Simulation summary

In experiments on PtGa2 (Fm-3m) at ambient pressure, the volume is 17.21 Å³/atom (diffraction). fluorite-type PtGa2 (Fm-3m) (at 2 GPa) was studied in PBE, where its cell volume per atom equals 17.8 Å³/atom.
Ge2SiC (P-4m2) (-1.5% biaxial strain in the (001) plane) was studied in PET-OMat-S (machine-learned potential), where its cell volume per atom equals 16.5 Å³/atom.
Experiment gives La (Fm-3m) a volume of 37.13 Å³/atom (diffraction). fcc lanthanum metal was studied in PBEsol, where its cell volume per atom equals 33.7 Å³/atom.
Within PBEsol, half-Heusler TiCoSb (F-43m) (-1.2% biaxial strain in the (001) plane) is found to have a cell volume per atom of 16.1 Å³/atom.
Experiment gives Na2O (Fm-3m) a volume of 14.25 Å³/atom (diffraction). Within PBE+D3(BJ), antifluorite disodium oxide is found to have a cell volume per atom of 13.8 Å³/atom.
Experiment gives NiSi2 (Fm-3m) at ambient pressure a volume of 13.17 Å³/atom (diffraction). Within PBEsol, cubic nickel disilicide (Fm-3m) (at 6 GPa) is found to have a cell volume per atom of 12.6 Å³/atom.
Experimentally, H2MgO2 (P-3m1) at ambient pressure has a volume of 8.20 Å³/atom (diffraction). brucite H2MgO2 (P-3m1) (at 3 GPa) was studied in r2SCAN+D4, where its cell volume per atom equals 7.4 Å³/atom.
In experiments on unstrained BN (F-43m), the volume is 5.91 Å³/atom (diffraction). Within PET-OMat-S (machine-learned potential), cubic boron nitride (F-43m) (+2.4% uniaxial strain along [110]) is found to have a cell volume per atom of 6.1 Å³/atom.